Computed values

Q: What does HSE give for CsAs3O6 (space group P-1, no. 2)?
A: The net magnetic moment μ is 0.00 μB/atom.

Q: What does r²SCAN give for the (100) surface of Sc2Fe2RuAl (space group Cmcm)?
A: The E_surf is 1.96 J/m².

Q: What does r²SCAN give for MoTe2O7 (space group P21/c, no. 14)?
A: The G-modulus is 23 GPa and the Young's modulus of elasticity is 55 GPa.

Task: estimate the r²SCAN result for the (10-11) face of Co3NiAlSi3 (cobalt nickel aluminum silicide) (space group R3, no. 146) (remark: on the CoAl side of (10−11), next to Al and Co).
Answer: DFT-r2SCAN energy of side-by-side CH4 dissociation products -0.19 eV

Task: estimate the r²SCAN result for the Ga20Sn5O39Te (010) surface (space group Cm, no. 8).
Answer: E_surf 1.63 J/m²

Q: What does r²SCAN give for Ca3Rh4Ge13 (calcium rhodium germanide) (space group Pm-3n, no. 223)?
A: The formation energy is -0.43 eV per atom.

Q: What does r²SCAN give for Ba4IrO7 (space group C2)?
A: The crystal density is 6.89 g/cm3, the decomposition energy ΔE_d (compound minus competing phases) is -34 meV/atom and the atomisation energy per atom is 5.28 eV per atom.

Q: What does r²SCAN give for Sn2O(SO4) (space group P-421c, no. 114)?
A: The net magnetic moment μ is 0.00 μB/atom.

Q: What does r²SCAN give for Cs2Ba2TiNb2O10 (space group Amm2)?
A: The average volume per atom is 15.7 Å3/atom.

Task: estimate the r²SCAN+rVV10 result for PdSeO3 (space group P21/m, no. 11).
Answer: bulk modulus B 30 GPa

Task: estimate the r²SCAN result for Cr4C3N (space group P-6m2).
Answer: bulk modulus B 370 GPa

Q: What does r²SCAN+U give for interstitial H in Sm2AlCrO6 (samarium aluminum chromium oxide) (space group P21/c, no. 14) (remark: 4f moments left out)?
A: The binding energy for single-H insertion is -2.77 eV, the excess volume of the cell with one added H atom over the pristine cell is 10.6 Å^3 and the difference in total cell magnetic moment (with minus without one interstitial H atom) is 1 Bohr magnetons.

Task: estimate the r²SCAN+rVV10 result for Cd2SbI (space group I-42d, no. 122).
Answer: average volume per atom 37.1 Å3/atom

Task: estimate the r²SCAN result for TiSi2O6 (space group C2/c, no. 15).
Answer: decomposition energy ΔE_d (compound minus competing phases) 51 meV/atom

Q: What does r²SCAN+rVV10 give for BaLa2Sn2Se (barium lanthanum tin selenide) (space group Pmmn, no. 59)?
A: The formation energy is -1.41 eV per atom.

Q: What does r²SCAN+rVV10 give for Ge3SeS2 (space group Pnma)?
A: The average volume per atom is 22.1 Å3/atom.

Q: What does r²SCAN+D4 give for the (0001) surface of V2MoO8 (space group P-3m1)?
A: The E_surf is 0.23 J/m².

Task: estimate the r²SCAN+rVV10 result for the LaSI (001) surface (space group Pmmn, no. 59).
Answer: ionization potential 7.00 eV

Q: What does r²SCAN give for LiMgScNb6O11 (space group P21/m, no. 11)?
A: The bulk modulus B is 172 GPa.

Task: estimate the r²SCAN result for Ta9Au8C6 (tantalum gold carbide) (space group P-3, no. 147).
Answer: crystal density 16.28 g/cm3, decomposition energy ΔE_d (compound minus competing phases) 103 meV/atom, atomisation energy per atom 6.65 eV per atom and total DOS at the Fermi energy 0.52 per eV per atom

Q: What does r²SCAN give for a dilute Cu solute in Ti2TaC2N (space group P63/mmc)?
A: The E_sol(Cu) is 2.82 eV, the enthalpy of solution of Cu at saturation is 2.82 eV, the Cu-induced volume change per dopant atom is 0.7 Å^3 and the heat of solution at saturation minus that from the element is 0.00 eV.

Q: What does r²SCAN give for the (331) face of Tb-Cu-Ag compound TbCu4Ag (space group F-43m, no. 216)?
A: The E_surf is 1.62 J/m².

Task: estimate the r²SCAN result for Hg2CdZnS4 (space group P2).
Answer: Young's modulus of elasticity 51 GPa

Task: estimate the HSE result for MgSe (space group P63/mmc).
Answer: computed bandgap 2.88 eV
In the lab, MgSe (zinc blende, F-43m) shows a band gap of 4.05 eV (300 K).

Q: What does HSE give for KZnP (potassium zinc phosphide) (space group P63/mmc, no. 194)?
A: The computed bandgap is 1.69 eV.

Q: What does r²SCAN give for BaPt8HgSi8 (barium platinum mercury silicide) (space group P1, no. 1)?
A: The computed bandgap is 0.00 eV.

Q: What does r²SCAN+rVV10 give for KLa2AsSe2 (space group P-3m1, no. 164)?
A: The average volume per atom is 31.0 Å3/atom.

Q: What does r²SCAN give for the Co-Fe-Ga compound Co2FeGa (space group Fm-3m, no. 225)?
A: The crystal density is 8.88 g/cm3, the decomposition energy ΔE_d (compound minus competing phases) is -14 meV/atom, the atomisation energy per atom is 4.48 eV per atom and the total DOS at the Fermi energy is 0.34 per eV per atom.

Task: estimate the r²SCAN+rVV10 result for Cu2Al2Si5Se10 (space group C2).
Answer: net magnetic moment μ 0.00 μB/atom

Q: What does r²SCAN give for CsCl-type CoAl?
A: The bulk modulus B is 177 GPa.
Experiment gives it a bulk modulus of 162 GPa.

Task: estimate the r²SCAN result for ThP2O7 (space group P-1).
Answer: net magnetic moment μ 0.00 μB/atom

Q: What does r²SCAN give for the (100) face of IrSb2 (iridium antimonide) (space group P21/c, no. 14) (remark: on (100), nearest to Ir)?
A: The dissociative adsorption barrier of gas-phase H2 (r2SCAN) is 0.21 eV and the TS energy for H2 bond scission calculated with the r2SCAN meta-GGA is 0.21 eV.